Calculated properties

Calculations on RbTlTe₂ in I4/mcm, tetragonal with DFT-PBE yield a heat of formation of -0.52 eV/atom.

With DFT-HSE06, we obtain for Tl₃VO₄ (thallium(I) orthovanadate) in Imm2, orthorhombic a calculated direct band gap of 3.41 eV.

Calculations on RbTlSe₂ in I4/mcm, tetragonal with HSE06 under pressure (with r²SCAN's cells and pressures) yield a volume deformation potential a_V of the smallest direct HSE06 gap of -0.67 eV.

With DFT-r2SCAN, we obtain for Li₇BaCa in R3̄m, rhombohedral a mean atomic volume of 29.2 Å3/atom.

Calculations on SbCl₃F₂ (antimony trichloride difluoride) in I4̄, tetragonal with r²SCAN+D4 yield a heat of formation of -1.53 eV/atom.

Calculations on Ru₂SiAs in Pmn2₁, orthorhombic with DFT-r2SCAN yield a heat of formation of -0.46 eV/atom.

Calculations on ZrAuCd in P6̄2m, hexagonal with DFT-r2SCAN yield a mean atomic volume of 19.9 Å3/atom.

Calculations on Rb2KFeF6 in P21/c with DFT-PBEsol yield a crystal density of 3.64 g/cm³.

Calculations on LiBaPt₃Ga in Amm2, orthorhombic with DFT-r2SCAN yield a mean atomic volume of 18.8 Å3/atom.

Calculations on LiAcTeF2 in R-3m with DFT-HSE06 yield a calculated direct band gap of 3.55 eV, a crystal density of 6.53 g/cm³ and a ΔE vs. competing phases of 32 meV/atom.

With DFT-r2SCAN, we obtain for CsCu₂Se₂ in I4/m, tetragonal a crystal density of 5.34 g/cm³, a ΔE vs. competing phases of 83 meV/atom, a cohesive energy (E_coh) of 3.28 eV/atom and a N(E_F) of 0.61 per eV per atom.

With r²SCAN, under hydrostatic pressure, we obtain for Mg(N3)2 in Ama2 a hydrostatic bulk modulus of 1 GPa.

Calculations on Ta₂W₆HgBi in P4/nmm, tetragonal with r²SCAN+rVV10 yield a mean atomic volume of 18.7 Å3/atom.

With r²SCAN+rVV10, we obtain for TaF₃ (tantalum trifluoride) in P6̄2m, hexagonal (remark: the magnetic order is undecided) a maximum atomic magnetic moment μ_max of 0.43 Bohr magnetons, a volume magnetization μ_0M of 0.21 T and a ferromagnetic stabilization energy relative to the lowest competing magnetic order of 1 meV per magnetic atom.

Calculations on NaNiBe₁₂ in Fm3̄c, cubic with r²SCAN+rVV10 yield a heat of formation of 0.06 eV/atom.

Calculations on Ca₃Bi₆Te₂Cl₈ in C2/m, monoclinic with r²SCAN+rVV10 yield a mean atomic volume of 31.5 Å3/atom.

Calculations on RhTe₆Br₃ in R3̄c, rhombohedral with DFT-PBE yield a crystal density of 5.23 g/cm³, a ΔE vs. competing phases of -51 meV/atom and a cohesive energy (E_coh) of 2.76 eV/atom.

Calculations on Y3PbC in Pm-3m with DFT-PBE yield a mean atomic volume of 23.8 Å3/atom.

With DFT-r2SCAN, we obtain for LiWS₂ in P1̄, triclinic an elastic shear modulus of 57.8 GPa and a modulus of elasticity in tension of 143 GPa.

Calculations on Mn4AsBr5 in C2 with r²SCAN+U+rVV10 yield a mean atomic volume of 25.5 Å3/atom.

With DFT-PBE, we obtain for C40 chromium disilicide in P6₂22, hexagonal a bulk modulus B_0 of 196 GPa. In experiments on it, the bulk modulus is 172 GPa (single crystal).

With DFT-r2SCAN, we obtain for NaMn₂H₃O in I4̄m2, tetragonal a maximum atomic magnetic moment μ_max of 3.54 Bohr magnetons, a volume magnetization μ_0M of 0.00 T and a ferromagnetic stabilization energy relative to the lowest competing magnetic order of -226.1 meV per magnetic atom.

Calculations on CaMgMnBi₂ in P3̄m1, trigonal with DFT-r2SCAN yield a heat of formation of -0.56 eV/atom.

With DFT-HSE06, we obtain for LuRuO₄ in P2₁/c, monoclinic a calculated direct band gap of 1.58 eV.